First-principles data

When Ca3Cu2Zn2P4 (space group #164) is calculated with r²SCAN0 (remark: doubtful), the theoretical band-gap energy is 1.6 eV.

We ran HSEsol on Sc4BiSe3 (space group #65) and found that its theoretical band-gap energy is 0.0 eV.

When C40 CrSi2 (space group P6222) (-1.5% biaxial strain in the (0001) plane) is calculated with DFT (PBEsol), the theoretical band-gap energy is 0.4 eV. Experimentally, unstrained CrSi2 (P6222) has a band gap of 0.3 eV (approximate value).

When Ba2BiTaO6 (space group #12) (+3% biaxial strain in the (010) plane) is calculated with HSE06 hybrid DFT, the theoretical band-gap energy is 3.5 eV. In the lab, Ba2BiTaO6 (R-3) shows a band gap of 3.2 eV (film, 40 nm, optical absorption).

We ran DFT (PBEsol) on Ta2Zn3Al3 (space group #47) (on the lattice of Hf2Zn3Al3) and found that its theoretical band-gap energy is 0.0 eV.

When MgGaAlSe2STe (space group #1) is calculated with r²SCAN0, the theoretical band-gap energy is 3.8 eV.

When BaCaAg2Te2F2 (space group P4mm) (on the lattice of BaSrAg2Te2F2) is calculated with GW (G0W0 from PBEsol), the theoretical band-gap energy is 2.0 eV.

We ran HSE06 hybrid DFT on Cu5PO4Te (space group #129) and found that its theoretical band-gap energy is 2.0 eV.

We ran HSE06 hybrid DFT on Sn2ZrGe3Se12 (space group #1) and found that its theoretical band-gap energy is 2.0 eV.

When Cu2NiAl3 (space group #123) is calculated with HSE12, the theoretical band-gap energy is 0.0 eV.

We ran HSE06 hybrid DFT on cubic BiF3 and found that its theoretical band-gap energy is 5.8 eV.

When WCo2 (space group Fd-3m) (spins ferromagnetic) is calculated with r2SCAN meta-GGA, the theoretical band-gap energy is 0.0 eV.

When Ti4Ru2Fe4Ir2Zn3Ga (space group #42) (at 6 GPa) is calculated with GAM (remark: doubtful), the theoretical band-gap energy is 0.0 eV.

When ZnSbP (space group #156) is calculated with HSE12, the theoretical band-gap energy is 0.0 eV.

We ran HSE06 hybrid DFT on La2Si2O7 (space group C2/m) and found that its theoretical band-gap energy is 6.3 eV.

When Rb4K8SbAsBi2 (space group #44) (at 2 GPa) is calculated with HSE06 hybrid DFT, the theoretical band-gap energy is 0.7 eV.

We ran HISS on AuAg4Zn4 (space group I4/mmm) and found that its theoretical band-gap energy is 0.0 eV.

We ran PBE0 on Ca2HfTiO6 (space group #87) (at 6 GPa) and found that its theoretical band-gap energy is 5.4 eV.

When monoclinic CBr4 is calculated with rVV10, the theoretical band-gap energy is 2.5 eV.

When NbW5Mo2 (space group #139) is calculated with DFT (PBEsol), the theoretical band-gap energy is 0.0 eV.

We ran HSE06 hybrid DFT on ordered Zr0.5Ti1.5B (space group #2) and found that its theoretical band-gap energy is 0.0 eV.

When CdSnZn2Te4 (space group #39) is calculated with HSE06 hybrid DFT, the theoretical band-gap energy is 0.8 eV.

When Cu2BiScSe4 (space group #25) is calculated with HLE17, the theoretical band-gap energy is 1.1 eV.

When Ga5N4P (space group #119) (+1% biaxial strain in the (001) plane, other dimensions held) is calculated with r2SCAN meta-GGA, the theoretical band-gap energy is 0.0 eV.